Calculated properties

Crystal; Space group; Method; Result; measured
La₂ZrNbGe₂; Immm; PET-OMat-S (machine-learned potential); "Voigt–Reuss–Hill shear modulus 12.38 GPa; aggregate Young's modulus Y (VRH) 34.65 GPa; Poisson's ratio (Voigt–Reuss–Hill average) 0.400; vL (polycrystal) 3.301 km s⁻¹; transverse sound velocity vt of the polycrystalline aggregate 1.350 km s⁻¹; θD from elastic constants 156.1 K"; -
Na₂AgCuTe₂; P6̄m2; GGA-PBEsol; "Voigt–Reuss–Hill shear modulus 15.78 GPa; aggregate Young's modulus Y (VRH) 40.82 GPa; elastic stiffness constant C11 100.2 GPa; elastic stiffness constant C12 53.14 GPa; elastic stiffness constant C13 14.55 GPa"; -
Co₂CuAl₅; Pm; MACE-MPA-0 (machine-learned potential); "Voigt–Reuss–Hill shear modulus 58.39 GPa; aggregate Young's modulus Y (VRH) 153.1 GPa; Poisson's ratio (Voigt–Reuss–Hill average) 0.311; vL (polycrystal) 6.538 km s⁻¹; transverse sound velocity vt of the polycrystalline aggregate 3.424 km s⁻¹; θD from elastic constants 482.7 K"; -
BaMg₂As₂; Fddd; GGA-PBEsol; "Voigt–Reuss–Hill shear modulus 19.54 GPa; aggregate Young's modulus Y (VRH) 51.47 GPa; Poisson's ratio (Voigt–Reuss–Hill average) 0.317; vL (polycrystal) 4.200 km s⁻¹; transverse sound velocity vt of the polycrystalline aggregate 2.174 km s⁻¹"; -
RbBC; P63/mmc; PET-MAD-S 1.6 (machine-learned potential); "Voigt–Reuss–Hill shear modulus 104.2 GPa; aggregate Young's modulus Y (VRH) 242.5 GPa; elastic stiffness constant C11 383.1 GPa; elastic stiffness constant C12 55.29 GPa; elastic stiffness constant C13 -10.13 GPa; elastic stiffness constant C33 276.2 GPa"; -
Al₄NAs₂P; I4̄; GGA-PBEsol; "Voigt–Reuss–Hill shear modulus 50.28 GPa; aggregate Young's modulus Y (VRH) 128.7 GPa; elastic stiffness constant C11 143.3 GPa; elastic stiffness constant C12 74.59 GPa; elastic stiffness constant C13 76.24 GPa"; -
Zr₂NbC₂N; I4/mmm; MACE-MPA-0 (machine-learned potential); "Voigt–Reuss–Hill shear modulus 169.8 GPa; aggregate Young's modulus Y (VRH) 422.6 GPa; elastic stiffness constant C11 488.1 GPa; elastic stiffness constant C12 184.0 GPa; elastic stiffness constant C13 137.9 GPa; elastic stiffness constant C33 584.4 GPa"; -
Ta2NbCN2; Ama2; SevenNet-l3i5 (machine-learned potential); "Voigt–Reuss–Hill shear modulus 119.0 GPa; aggregate Young's modulus Y (VRH) 315.0 GPa; Poisson's ratio (Voigt–Reuss–Hill average) 0.323; vL (polycrystal) 6.264 km s⁻¹; transverse sound velocity vt of the polycrystalline aggregate 3.201 km s⁻¹; θD from elastic constants 469.1 K"; -
MgZrRhZn; F-43m; PET-OMat-S (machine-learned potential); "Voigt–Reuss–Hill shear modulus 35.64 GPa; aggregate Young's modulus Y (VRH) 96.56 GPa; elastic stiffness constant C11 137.5 GPa; elastic stiffness constant C12 97.51 GPa; elastic stiffness constant C44 52.45 GPa; Poisson's ratio (Voigt–Reuss–Hill average) 0.355"; -
Mn₃Ni; Pm3̄m; PET-OMat-S (machine-learned potential); "Voigt–Reuss–Hill shear modulus 90.60 GPa; aggregate Young's modulus Y (VRH) 228.6 GPa; elastic stiffness constant C11 220.6 GPa; elastic stiffness constant C12 129.3 GPa; elastic stiffness constant C44 142.9 GPa; Poisson's ratio (Voigt–Reuss–Hill average) 0.262"; -
MgRh₂CuB; P4/mmm; GGA-PBEsol; "Voigt–Reuss–Hill shear modulus 78.61 GPa; aggregate Young's modulus Y (VRH) 205.3 GPa; elastic stiffness constant C11 384.2 GPa; elastic stiffness constant C12 112.0 GPa; elastic stiffness constant C13 73.90 GPa; elastic stiffness constant C33 310.6 GPa"; -
MgHg₂ZnTe₂S₂; Fmm2; GGA-PBEsol; "Voigt–Reuss–Hill shear modulus 15.89 GPa; aggregate Young's modulus Y (VRH) 43.09 GPa; maximum zone-centre vibrational frequency of the computational cell 305.9 cm-1; ΔE_mix vs. I4̄2m MgHg₂ZnS₄ and I4̄2m MgHg₂ZnTe₄ 40.30 meV/atom; Poisson's ratio (Voigt–Reuss–Hill average) 0.356; vL (polycrystal) 3.401 km s⁻¹"; -
Ca₂AuO₂Br; R3̄m; LDA; "Voigt–Reuss–Hill shear modulus 25.80 GPa; aggregate Young's modulus Y (VRH) 69.12 GPa; elastic stiffness constant C11 110.5 GPa; elastic stiffness constant C12 57.87 GPa; elastic stiffness constant C13 45.64 GPa"; -
Pb5GeTe6; C2/m; GFN1-xTB (tight binding); "Voigt–Reuss–Hill shear modulus 47.17 GPa; aggregate Young's modulus Y (VRH) 121.2 GPa; Poisson's ratio (Voigt–Reuss–Hill average) 0.285; vL (polycrystal) 4.165 km s⁻¹; transverse sound velocity vt of the polycrystalline aggregate 2.284 km s⁻¹; θD from elastic constants 247.7 K"; -
Ga₃AlP₃Sb; Amm2; MACE-MPA-0 (machine-learned potential); "Voigt–Reuss–Hill shear modulus 36.02 GPa; aggregate Young's modulus Y (VRH) 92.86 GPa; Poisson's ratio (Voigt–Reuss–Hill average) 0.289; calculated Vickers hardness (empirical relation) 5.439 GPa; vL (polycrystal) 5.444 km s⁻¹; transverse sound velocity vt of the polycrystalline aggregate 2.966 km s⁻¹"; -
TaNbTiN₃; Amm2; PET-OMAD-S (machine-learned potential); "Voigt–Reuss–Hill shear modulus 189.5 GPa; aggregate Young's modulus Y (VRH) 465.6 GPa; Poisson's ratio (Voigt–Reuss–Hill average) 0.229; vL (polycrystal) 7.414 km s⁻¹; transverse sound velocity vt of the polycrystalline aggregate 4.397 km s⁻¹; θD from elastic constants 666.9 K"; TaNbTiN3 (alloy, Fm-3m): Debye temperature 673 K (calorimetric, T^3 term of low-temperature heat capacity)
SrPbZnO₂ICl; Cm; MACE-MPA-0 (machine-learned potential); "Voigt–Reuss–Hill shear modulus 11.75 GPa; aggregate Young's modulus Y (VRH) 30.39 GPa; Poisson's ratio (Voigt–Reuss–Hill average) 0.293; vL (polycrystal) 2.729 km s⁻¹; transverse sound velocity vt of the polycrystalline aggregate 1.477 km s⁻¹; θD from elastic constants 169.2 K"; -
CsNaS; R3̄m; PET-OMAD-S (machine-learned potential); "Voigt–Reuss–Hill shear modulus 6.80 GPa; aggregate Young's modulus Y (VRH) 17.31 GPa; elastic stiffness constant C11 26.24 GPa; elastic stiffness constant C12 9.47 GPa; elastic stiffness constant C13 11.03 GPa; elastic stiffness constant C33 11.40 GPa"; -
Na₈SeO₃; Pm3̄m; LDA; "Voigt–Reuss–Hill shear modulus 23.98 GPa; aggregate Young's modulus Y (VRH) 60.99 GPa; maximum zone-centre vibrational frequency of the computational cell 336.4 cm-1; Poisson's ratio (Voigt–Reuss–Hill average) 0.272; vL (polycrystal) 5.328 km s⁻¹; transverse sound velocity vt of the polycrystalline aggregate 2.983 km s⁻¹"; -
Ni₅Ag; P4/mmm; MACE-MPA-0 (machine-learned potential); "Voigt–Reuss–Hill shear modulus 73.06 GPa; aggregate Young's modulus Y (VRH) 191.7 GPa; elastic stiffness constant C11 304.0 GPa; elastic stiffness constant C12 76.50 GPa; elastic stiffness constant C13 142.0 GPa; elastic stiffness constant C33 203.6 GPa"; -
MgZn₄S₃Te₂; I4̄m2; PET-OMat-S (machine-learned potential); "Voigt–Reuss–Hill shear modulus 15.62 GPa; aggregate Young's modulus Y (VRH) 42.69 GPa; elastic stiffness constant C11 94.19 GPa; elastic stiffness constant C12 23.60 GPa; elastic stiffness constant C13 42.60 GPa; elastic stiffness constant C33 74.43 GPa"; -
Na₄OCl₂; I4/mmm; SevenNet-l3i5 (machine-learned potential); "Voigt–Reuss–Hill shear modulus 15.29 GPa; aggregate Young's modulus Y (VRH) 38.54 GPa; elastic stiffness constant C11 53.17 GPa; elastic stiffness constant C12 10.03 GPa; elastic stiffness constant C13 15.38 GPa; elastic stiffness constant C33 53.48 GPa"; -
ScZnAsO; R3̄m; MACE-MPA-0 (machine-learned potential); "Voigt–Reuss–Hill shear modulus 37.55 GPa; aggregate Young's modulus Y (VRH) 99.42 GPa; elastic stiffness constant C11 145.4 GPa; elastic stiffness constant C12 80.27 GPa; elastic stiffness constant C13 68.37 GPa; elastic stiffness constant C33 125.8 GPa"; -
SrLaSbS; R3m; SevenNet-0 (machine-learned potential); "Voigt–Reuss–Hill shear modulus 19.69 GPa; aggregate Young's modulus Y (VRH) 51.86 GPa; elastic stiffness constant C11 68.68 GPa; elastic stiffness constant C12 33.58 GPa; elastic stiffness constant C13 36.86 GPa; elastic stiffness constant C33 74.43 GPa"; -